Computed values

MgZnO2 [R-3m]
functional: PBE+D4
total energy with respect to the Cmmm (form 1) structure: 1.140 meV atom⁻¹

In2PSb [P3m1], biaxial ε∥ = +1%, (0001) plane
functional: PBEsol+D3(BJ)
mean density of states in a window of roughly ±0.2 eV centred on EF: 0.052 states/eV per atom

PZT 50/50 [I4mm], [001] axis strained uniaxially by +2.4%
functional: GGA-PBEsol
remark: without LO-TO splitting
highest phonon wavenumber at q = 0 (without LO–TO splitting): 794 cm⁻¹

YInAlGaO6 [R3], biaxial ε∥ = +1%, (0001) plane
functional: r²SCAN+D3(BJ)-ATM
average volume per atom: 10.7 Å^3/atom

1T-HfSe2 [P-3m1], +3.6% shear strain between [11-20] and [0001]
functional: GW (G₀W₀@PBE)
theoretical Eg: 0.80 eV
experimental value: unstrained HfSe2 (P-3m1): band gap = 1.1 eV

ZrSe [P6_3/mmc]
functional: GGA-PBE
min. optical phonon freq. at Γ (imag. as negative): 158.8 cm⁻¹

RuIrNiCu [Pmm2], -0.5% uniaxial strain along [100]
functional: GGA-PBE
length of lattice vector a: 2.673 angstrom
length of lattice vector b: 3.725 angstrom
lattice parameter c: 5.184 angstrom
density ρ: 13.37 g cm⁻³
mean nearest-neighbour distance: 2.570 angstrom
minimum distance from Ni to its nearest neighbors: 2.574 angstrom

InGa3Se2S2 [P3m1]
functional: PBE+D3(BJ)
min. optical phonon freq. at Γ (imag. as negative): 22.12 cm⁻¹